CoNiO3 (R-3) was studied in DFT (LDA), where its electronic DOS in a window of about ±0.4 eV centered on the Fermi energy equals 0.620 states/eV per atom, its spin polarisation near the Fermi level equals 24.68 % and its highest spin moment of any atom equals 0.632 μ_B.
Within DFT-PBEsol, anatase-type ZrO$_{2}$ (001) (I4$_{1}$/amd) (10.7 Å film) is found to have a computed band gap of 3.17 eV. As measured, bulk ZrO2 (phase not stated) has a band gap of 5.8 eV.
Within PBE+D3(BJ), Hf$_{2}$ZrSe$_{6}$ (R$\bar{3}$) is found to have a unit-cell parameter a of 6.449 Å and a cell parameter along the c axis of 18.21 Å.
Within DFT (r2SCAN), ordered Sc$_{0.6}$Al$_{0.4}$N (100) (C2/m) (4.4 Å film) is found to have a mean nearest-neighbour (NN) spacing of 1.949 Å, a film thickness measured between the outermost atomic centers of 3.199 Å and a minimum interatomic distance of 1.823 Å.
Zn$_{2}$GaIn$_{3}$O$_{8}$ (R$\bar{3}$m) was studied in DFT-PBE, where its E$_{f}$ equals -1.56 eV/atom.
Within PET-OMAD-S+D3(BJ) (machine-learned potential), 3R-GaSe is found to have an E$_{f}$ of -0.52 eV/atom. In experiments on GaSe (P-6m2), the formation enthalpy is -159 kJ/mol (298 K).
Cu$_{2}$ZrP$_{2}$ (0001) (P$\bar{3}$m1) (12.2 Å film) was studied in DFT-PBEsol, where its mean nearest-neighbour (NN) spacing equals 2.318 Å, its film thickness measured between the outermost atomic centers equals 9.787 Å and its minimum interatomic distance equals 2.191 Å.
Within MS2, rock salt CsCl (110) (12.2 Å film) is found to have an E$_{vac}$ − E$_{VBM}$ of 5.68 eV. As measured, CsCl (Pm-3m) has an ionisation energy of 7.71 eV (photoelectric threshold).
Within HSE06@PBE, the (001) surface of α-cristobalite SiO2 (P43212) (8.8 Å film) is found to have an E$_{vac}$ − E$_{VBM}$ of 9.46 eV. In the lab, SiO2 (amorphous) shows an ionisation energy of 9.4 eV.
ordered SnSe$_{0.25}$S$_{0.75}$ (Pm$\bar{3}$m) was studied in PET-OMat-S (machine-learned potential), where its E$_{f}$ equals -0.42 eV/atom.
Within DFT-PBE, ordered InP$_{0.25}$As$_{0.75}$ (Amm2) is found to have a computed energy gap between occupied and unoccupied states of 0.000 eV.
Within DFT-PBEsol, CaPbS2 (R-3m) is found to have an atomic volume of 24.2 A^3/atom.